DFT results

crystal	symmetry	system	expt.	theory	remark	highest Γ-point phonon frequency [cm^-1]
intermetallic TiMo	#65	[010] axis strained uniaxially by -0.8%	-	EAM (force field)	doubtful: it relaxed to a cell whose proportions differ from the given one's by over 8%; without LO-TO splitting	294
AlB2-type ZrB2	P6/mmm	-3.6% biaxial strain in the (0001) plane	-	PW91	without LO-TO splitting	911
titanium vanadium oxide Ti$_3$VO$_6$	#6	-	-	PET-OMat-S (machine-learned potential)	doubtful: it relaxed to a cell whose proportions differ from the given one's by over 8%; without LO-TO splitting	603
xenotime YPO4	I41/amd	-	highest zone-centre phonon 1058 cm⁻¹ (Raman)	DFT (r2SCAN)	without LO-TO splitting	1058
tin zinc oxide SnZnO$_2$	#99	-	-	PBE+D3(BJ)	without LO-TO splitting	515
Al$_4$SbPAs$_2$	#6	-	-	GFN1-xTB (tight binding)	without LO-TO splitting	412
SiC$_2$	#164	(0001)-plane biaxial strain: +1%, cell clamped out of plane	-	PET-OMAD-S (machine-learned potential)	without LO-TO splitting	1139
Cd4AgGaO6	P2/m	-	-	MACE-MPA-0 (machine-learned potential)	without LO-TO splitting	455
wurtzite ZnS	P63mc	-	ZnS (F-43m): highest zone-centre phonon 278 cm⁻¹ (at 16 K, by Raman scattering)	DFT (PBE)	without LO-TO splitting	323
palladium nickel silicide PdNiSi	#216	-	-	DFT (PBE)	without LO-TO splitting	278
magnesium tantalum niobium oxide MgTaNbO$_6$	#102	-	-	MACE-MPA-0+D3(BJ) (machine-learned potential)	without LO-TO splitting	861
H4AsF	P63mc	-	-	DFT (PBE)	doubtful; without LO-TO splitting	3367
cadmium cobalt oxide CdCo$_4$O$_5$	#119	-	-	PET-OMat-S (machine-learned potential)	without LO-TO splitting	514
intermetallic Ta$_7$Nb	#229	-	-	DFT (PBE)	without LO-TO splitting	182
TaW$_4$CN$_4$	#187	-	-	PET-OMAD-S (machine-learned potential)	without LO-TO splitting	669
TaNbN2	P-6m2	-	-	vdW-DF-C09	without LO-TO splitting	663
cadmium magnesium telluride CdMg$_3$Te$_4$	#8	-	-	PET-OMat-S (machine-learned potential)	without LO-TO splitting	267
intermetallic Fe$_9$PtSn$_2$	#65	-	-	MACE-MPA-0 (machine-learned potential)	without LO-TO splitting	225
cubic TlI	#221	-	zone-centre TO phonon 52 cm⁻¹ (CsCl type)	MS2	without LO-TO splitting	28
dhcp Pd	-	ε$_{biax}$ = +2% in the (0001) plane	-	GFN1-xTB (tight binding)	without LO-TO splitting	195
Al3P2As	P3m1	-2.4% uniaxial strain along [0001]	-	DFT (PBE)	without LO-TO splitting	439
Cu3N	Pm-3m	-3.6% uniaxial strain along [001], other dimensions held	Cu3N (cubic anti-ReO3, Pm-3m): highest zone-centre phonon 629.1 cm⁻¹ (film, FTIR reflectivity and transmissivity)	PET-MAD-S 1.6 (machine-learned potential)	without LO-TO splitting	834
intermetallic LaAl$_2$Ga$_2$	#164	-	-	SevenNet-l3i5 (machine-learned potential)	without LO-TO splitting	240
intermetallic CaMg$_4$Y	#187	-	-	PET-OMat-S (machine-learned potential)	without LO-TO splitting	306